Calculated properties

PET-OMat-S (machine-learned potential) gives IrNaTe2 (P6_3/mmc) (ε_biax = +1.5% in the (0001) plane, all other strains zero) an energy relative to the unstrained cell of 5.486 meV/atom and a mean in-plane stress, positive in tension of 2.154 GPa.

DFT-PBEsol predicts that LiHfIrGe (F-43m) has a formation energy of -0.76 eV per atom.

DFT-HSE06 predicts that AlPt5Ge (P4/mmm) has a lowest optical phonon at the zone centre (negative if imaginary) of 70.42 cm⁻¹.

DFT-PBEsol gives Ba5SrTe2Se4 (C2/m) a formation energy of -1.96 eV per atom.

DFT-PBEsol gives BiLa3As2 (Immm) (remark: without LO-TO splitting) a highest zone-center phonon of 156 cm⁻¹.

optB86b-vdW gives TaTiO4 (I4_1md) a magnetic moment of 0.17 μB per atom.

DFT-PBEsol predicts that AgAuMg2 (P4/mmm) has a phonon-limited resistivity at 300 K of 5.0 μΩ cm.

DFT-PBEsol gives Cu2TlCsBr3Cl (P1) (ε_biax = +2.4% in the (001) plane, all other strains zero) an energy relative to the unstrained cell of 2.692 meV/atom and a mean in-plane stress, positive in tension of 0.505 GPa.

CAM-B3LYP predicts that RbLiO2 (P63/mmc) has a theoretical band gap of 6.47 eV.

DFT-PBEsol gives V2ScLuO8 (I-4m2) an elastic Debye temperature of 468.6 K.

DFT-PBEsol gives In2ScYN4 (P4mm) (+1% (001) biaxial strain) an energy relative to the unstrained cell of 2.230 meV/atom and a mean in-plane stress, positive in tension of 2.752 GPa.

DFT-PBEsol predicts that Cs2H6GeO6 (R-3) has a density of 4.060 g/cm³, a mean distance to the nearest neighbour of 1.294 Å, a lattice constant a of 7.069 Å and a mean distance from the Cs site to its 18 nearest neighbours of 3.117 Å.

AM05 gives Ir3Co2Ti3 (P-62m) (-3.6% [0001] uniaxial strain, lateral dimensions fixed) a density of states within about 0.2 eV of the Fermi level of 0.976 states/eV per atom.

AFQMC predicts that Cu2GaBS4 (I-4) has a cohesive energy of 4.153 eV/atom.

DFT-PBEsol gives Rb2K2Ag2AsP (Pm) (remark: doubtful: two programs disagree under PBEsol) a hole mass (harmonic mean over directions) of 2.630 m_e.

DFT-r2SCAN predicts that SrMg2S3 (P-3m1) has a density of 3.119 g/cm³, a mean distance to the nearest neighbour of 2.697 Å, a lattice constant a of 3.871 Å, a lattice constant c of 9.536 Å and a mean distance from the Mg site to its 6 nearest neighbours of 2.659 Å.

DFT-r2SCAN gives K4STe (R-3m) a lowest optical phonon at the zone centre (negative if imaginary) of 53.36 cm⁻¹, a mean lattice thermal conductivity at 300 K of 1.385 W/(m K), a lattice thermal conductivity across the c axis at 300 K of 1.382 W/(m K), a lattice thermal conductivity along the c axis at 300 K of 1.390 W/(m K) and a mean lattice thermal conductivity at 300 K with a single isotope of each element of 1.391 W/(m K).

SevenNet-l3i5 (machine-learned potential) predicts that MnMgTeO6 (P312) (remark: not the ground state) has a volume of 11.3 Å³ per atom.

DFT-r2SCAN predicts that CdSn4S2Se3 (R3m) has a formation energy of -0.38 eV per atom.

PET-OMat-S+D3(BJ) (machine-learned potential) gives Cd3Mg2S3Te2 (R3m) (+1.6% uniaxial strain parallel to [11-20]) an energy relative to the unstrained cell of 0.848 meV/atom and a uniaxial stress, positive in tension of 0.626 GPa.

Experiment gives PdCo3N (Pm-3m) an ordered moment of 1.2 μB (film, for Co, magnetometry). DFT (LDA) gives PdCo3N (Pm-3m) a density of states within about 0.2 eV of the Fermi level of 1.036 states/eV per atom, a spin polarisation near the Fermi level of -68.70 % and a largest spin moment on one atom of 1.504 μB.

vdW-DF2 gives Cd4MgSSe4 (R3m) (with the lattice vectors of MgZn4SSe4) a theoretical smallest direct gap of 0.809 eV.

DFT-HSE06 predicts that ordered Mo1.5W1.5Pt (C2) has a longitudinal speed of sound in a polycrystal of 5.162 km/s, a transverse speed of sound in a polycrystal of 2.539 km/s and an elastic Debye temperature of 340.5 K.

DFT-HSE06 predicts that Si4C3Ge (P-43m) (at 6 GPa) has a density of states within about 0.2 eV of the Fermi level of 0.068 states/eV per atom.